Ag2CdTiO4 (P-3m1) / revPBE / N(E) within ~0.2 eV of EF: 0.850 states/eV per atom
TiZr₂GeO₈ (Cm, No. 8) / LDA (remark: doubtful) / electron effective mass: 7.28 m0
cubic strontium titanium oxide, under +2.25% shear between [110] and [001] / r2SCAN (remark: without LO-TO splitting) / highest-frequency Γ mode without LO–TO splitting: 554 cm-1 [lab value: unstrained SrTiO3 (cubic perovskite, Pm-3m): highest zone-centre phonon = 546.1 cm⁻¹ (single crystal, 300 K, FTIR reflectivity)]
2H-barium manganese trioxide (P6₃/mmc, No. 194), under an applied pressure of 4.5 GPa / PBE (remark: not the ground state) / maximum local spin moment: 2.783 Bohr magnetons [lab value: BaMnO3 (P63/mmc) at ambient pressure: ordered moment = 1.31 μB (for Mn, 1.7 K, neutron powder diffraction)]
AlB₃N₄ (Imm2, No. 44), under an applied pressure of 3 GPa / r2SCAN+D3(BJ) / lattice parameter a: 2.621 angstrom / b-axis length: 12.52 angstrom / c-axis length: 4.677 angstrom / density ρ: 2.498 g/cc / ⟨dNN⟩: 1.490 angstrom
Sn₂CuAg (Pnnm, No. 58) / PBE / ΔEf: 0.03 eV/atom
Co₂FeAs₂O₉ (I4cm, No. 108) / PBE+U / magnetic moment: 0.14 μB/atom
antifluorite Rb2O (Fm-3m) / PBE0 / calculated energy gap: 3.65 eV
PtPd (I41/amd), +3.6% shear strain between [001] and [110] / PBE / ⟨dNN⟩: 2.749 angstrom / shortest Pt nearest-neighbour distance: 2.747 angstrom / largest Pt–ligand distance in the first coordination shell: 2.825 angstrom
LiCsH₄SO₅ (Cm, No. 8) / PBE / calculated energy gap: 4.49 eV
SnSi₅ (C2/m, No. 12), biaxial ε∥ = +1.5%, (100) plane / PBE / calculated minimum direct band gap: 0.554 eV
AgAl (Pmmn), -1.2% biaxial strain in the (010) plane / RPBE / total DOS at the Fermi energy: 0.245 states/eV per atom / average in-plane normal stress (+ tensile, − compressive): -1.232 GPa
Zn₂TlNaF₆ (Pmm2, No. 25), under an applied pressure of 7.5 GPa / WC / volume per atom: 12.3 Å³ per atom
NaAgIBr (R3m) / rSCAN / directionally averaged hole effective mass (harmonic mean): 0.876 m0
ZnGa (P4/mmm, No. 123) / PBE / N(E) within ~0.2 eV of EF: 0.393 states/eV per atom
lithium scandium oxide (I4₁/amd, No. 141) / PBEsol / density ρ: 3.468 g/cc / ⟨dNN⟩: 2.096 angstrom / lattice parameter a: 4.176 angstrom / c-axis length: 9.214 angstrom / mean distance d_avg of the 6 nearest atoms from the Sc site: 2.103 angstrom [lab value: a = 4.179, c = 9.361 Å (tetragonal, Rietveld refinement)]